BaCaSbBr (R-3m); DSH; computed band-gap energy: 3.05 eV
TaPdCu4 (F-43m); PET-OMat-S (machine-learned potential); G_H: 77.88 GPa; Hill-averaged Young's modulus: 202.9 GPa; elastic stiffness coefficient c11: 272.8 GPa; elastic stiffness coefficient c12: 120.2 GPa; elastic stiffness coefficient c44: 78.98 GPa; Poisson's ratio (Voigt–Reuss–Hill average): 0.302
Hg2Te2Se3S (Cm), biaxial ε_∥ = -0.75%, (001) plane; PET-OMat-S+D3(BJ) (machine-learned potential); min. optical phonon freq. at Γ (imag. as negative): 39.66 cm^-1
NiAs-type SnCu, biaxial ε_∥ = -1.2%, (10-10) plane; hybrid DFT (HSE06); atomic volume: 18.7 Å3/atom; vs lab value: unstrained SnCu (P63/mmc): volume 19.33 Å³/atom (diffraction)
GaAl3N4 (P3m1); DD-r2SCANH; computed band-gap energy: 5.47 eV; vs lab value: Al0.75Ga0.25N (alloy, wurtzite, P63mc): band gap 5.25 eV (film, 300 K, deep-UV photoluminescence)
B6C (R-3m); rev-vdW-DF2; atomic volume: 7.7 Å3/atom; vs lab value: B6C (Cmcm): volume 8.21 Å³/atom (diffraction)
BaAuGe (P-6m2); hybrid DFT (HSE06); density of states N(E) averaged over approximately E_F ± 0.2 eV: 0.688 states/eV per atom; mean Fermi velocity ⟨v_F⟩: 4.323 10⁵ m/s
YScZn2Ga2 (P-3m1); DFT (PBEsol); min. optical phonon freq. at Γ (imag. as negative): -77.37 cm^-1
ZrHfNbN3 (P3m1), biaxial ε_∥ = -2.25%, (0001) plane; optPBE-vdW; density of states N(E) averaged over approximately E_F ± 0.2 eV: 0.355 states/eV per atom; ⟨σ_∥⟩ (tension positive): -10.11 GPa
W3V (P4/mmm); hybrid DFT (HSE06) (remark: doubtful); density of states N(E) averaged over approximately E_F ± 0.2 eV: 0.298 states/eV per atom
Ti3InN (Pm-3m), biaxial ε_∥ = +2%, (001) plane; vdW-DF3-opt1 (remark: without LO-TO splitting); highest optical phonon frequency at Γ: 644 cm^-1
Cu2MgSiS2Te2 (Fmm2); hybrid DFT (HSE06); atomic volume: 23.0 Å3/atom
YGa2AlN4 (I-4); PET-MAD-S 1.6+D3(BJ) (machine-learned potential); atomic volume: 12.4 Å3/atom
Al4GeO8 (C2/m), uniaxially strained by +1% along [100]; hybrid DFT (HSE06); computed band-gap energy: 5.94 eV
In6N3PAs2 (P31m), at 2 GPa; DFT (PBEsol); density of states N(E) averaged over approximately E_F ± 0.4 eV: 0.153 states/eV per atom
Ca4N2HCl (R-3m); DFT (PBEsol); elastic stiffness coefficient c33: 91.55 GPa; elastic stiffness coefficient c44: 33.71 GPa; Poisson's ratio (Voigt–Reuss–Hill average): 0.217; longitudinal sound velocity v_l (polycrystalline): 6.452 km/s; transverse sound velocity v_t of the polycrystalline aggregate: 3.878 km/s; elastic Debye temperature θ_D: 496.6 K
InAlS3 (R3m), +2.25% biaxial strain in the (0001) plane; DFT (LDA); E(ε) − E(0): 8.131 meV per atom; ⟨σ_∥⟩ (tension positive): 2.691 GPa
NbNi4Ga (C2/m), +2% biaxial strain in the (010) plane, other dimensions held; SevenNet-0 (machine-learned potential); E(ε) − E(0): 10.56 meV per atom; ⟨σ_∥⟩ (tension positive): 6.460 GPa
ScPtZn (I4mm); hybrid DFT (HSE06); computed band-gap energy: 0.00 eV
MgSnN2 (I-42d), +2% uniaxial strain along [100]; DFT (PBEsol); E(ε) − E(0): 1.475 meV per atom; uniaxial stress σ (positive in tension): 1.842 GPa
Cd3HgS2Se2 (R3m); Stillinger-Weber (force field); G_H: 31.75 GPa; Hill-averaged Young's modulus: 80.73 GPa; elastic stiffness coefficient c11: 104.3 GPa; elastic stiffness coefficient c12: 37.77 GPa; elastic stiffness coefficient c13: 34.39 GPa; elastic stiffness coefficient c33: 107.5 GPa
AgInTe2 (I-42d); DFT (r2SCAN) (remark: without LO-TO splitting); highest optical phonon frequency at Γ: 164 cm^-1; vs lab value: highest zone-centre phonon 168 cm⁻¹ (far-infrared reflectivity)
rhombohedral silver fulminate (AgNCO); r2SCAN+D3(BJ)-ATM (remark: without LO-TO splitting); highest optical phonon frequency at Γ: 2181 cm^-1
KAuS3 (C2/c); DFT (PBEsol); min. optical phonon freq. at Γ (imag. as negative): 20.25 cm^-1
VMo (Cmmm); PET-OMAD-S (machine-learned potential); G_H: 61.57 GPa; Hill-averaged Young's modulus: 168.7 GPa; Poisson's ratio (Voigt–Reuss–Hill average): 0.370; longitudinal sound velocity v_l (polycrystalline): 5.879 km/s; transverse sound velocity v_t of the polycrystalline aggregate: 2.669 km/s; elastic Debye temperature θ_D: 370.7 K
Mg2CdZnO4 (Cm), -0.5% biaxial strain in the (001) plane; DFT (PBEsol); static dielectric constant: 8.2
Rb2SnTeO6 (R3), keeping the K2SnTeO6 lattice; DFT (r2SCAN); min. optical phonon freq. at Γ (imag. as negative): 114.4 cm^-1; mean high-frequency relative permittivity: 3.136; static refractive index n(0) averaged over directions: 1.771; optical anisotropy Δn (n_e − n_o): -0.126
Cu3Si2 (R-3m); DFT (PBEsol); min. optical phonon freq. at Γ (imag. as negative): 89.04 cm^-1
Sn2SSe (I41/amd); DFT (PBEsol); min. optical phonon freq. at Γ (imag. as negative): -44.33 cm^-1
GaAl2B2N5 (Imm2); SCAN (remark: doubtful); directionally averaged hole effective mass (harmonic mean): 0.683 m₀
InGa3P2Sb2 (P-4m2); r2SCAN+D3(BJ); computed band-gap energy: 0.41 eV
SrCaSn2O6 (Imm2); DFT (r2SCAN); computed band-gap energy: 2.78 eV